First-principles data

## Li in Fm-3m
PBEsol results
volume: 20.2 Å³ per atom
measured: volume 21.35 Å³/atom (diffraction)

## hafnium titanium niobium nitride HfTi₂NbN₄ in P-6m2, No. 187
r²SCAN results
energy of formation: -1.68 eV per atom

## L12 Au3Pd in Pm-3m
r²SCAN results
volume: 16.8 Å³ per atom

## Al3InP4 in P-43m
PBEsol results
energy of formation: -0.47 eV per atom